Formula, Symmetry, System, experiment, Method, Remark, Volume [Å³/atom]
monoclinic Ge₆Si₅C₃, "Cm, monoclinic", -, -, DFT-PBEsol, -, 17
BaTiSe3, P63/mmc, +2% uniaxial strain along [0001], -, DFT-PBEsol, -, 25
tetragonal TiMn₄Mo₅, "P4/mmm, tetragonal", -, -, DFT-r2SCAN, doubtful, 14
trigonal silicon carbide, "P3m1, trigonal", -1% uniaxial strain along [1-100], unstrained SiC (R3m): volume 10.33 Å³/atom (diffraction), DFT-HSE06, -, 10
B1 calcium oxide, -, -2.4% uniaxial strain along [110], "unstrained CaO (Fm-3m): volume 13.94 Å³/atom (298 K, diffraction)", DFT-r2SCAN, -, 14
monoclinic Y₂Sn₃Si₂, "C2/m, monoclinic", -, -, mBEEF, -, 23
cubic TeSe, "F-43m, cubic", -, -, PET-OMAD-S (machine-learned potential), -, 37
trigonal Pt₃Pd₂Cu, "P-3m1, trigonal", at 3 GPa, -, EAM (force field), -, 14
orthorhombic ZrNiAs, "Cmcm, orthorhombic", -, -, SCAN+rVV10, -, 17
tetragonal Sr₂Pd₄As₃, "I-4m2, tetragonal", +0.5% biaxial strain in the (001) plane, -, PET-OMat-S (machine-learned potential), -, 21
NbV2P, Cmcm, -1% biaxial strain in the (001) plane, -, DFT-PBEsol, -, 14
orthorhombic Pt₆Ag₂Zn, "Fmmm, orthorhombic", +1.2% biaxial strain in the (001) plane, -, PET-OMAD-S (machine-learned potential), -, 15
rhombohedral SnGe₄S₃Te₂, "R3m, rhombohedral", +1.6% biaxial strain in the (0001) plane, -, DFT-PBEsol, -, 23
ilmenite-type calcium stannate, -, -, volume 13.29 Å³/atom (diffraction), rigid-ion Morse (force field), -, 13
SrZn3Ga, I4mm, -, -, DFT-PBEsol, -, 20
orthorhombic Zr₃Rh₂PdAlIn₂, "Amm2, orthorhombic", -, -, DFT-HSE06, -, 18
tetragonal Pb₃Zn₂S₅, "I-4m2, tetragonal", -, -, DFT-r2SCAN, -, 28
tetragonal Sr₃Sc₂O₇, "I4/mmm, tetragonal", -0.75% biaxial strain in the (001) plane, -, MACE-MPA-0 (machine-learned potential), -, 15
orthorhombic Pd₇PbSb₂, "Fmmm, orthorhombic", -, -, DFT-r2SCAN, -, 18
Ti₄GaC₃ MAX phase, -, +1% biaxial strain in the (0001) plane, -, DFT-r2SCAN, -, 12
Sr6In2O, Fm-3m, +0.5% uniaxial strain along [111], -, DFT-r2SCAN, -, 34
orthorhombic inverse perovskite Ca₃SiO, "Pnma, orthorhombic", -0.75% uniaxial strain along [100], unstrained Ca3SiO (Pnma): volume 20.98 Å³/atom (diffraction), MACE-MPA-0 (machine-learned potential), -, 21
trigonal Hf₃SSeTe₄, "P3m1, trigonal", at 4 GPa, -, r²SCAN+D3(BJ), -, 26
La3AsS3, P21/m, +0.8% uniaxial strain along [001], -, DFT-r2SCAN, -, 29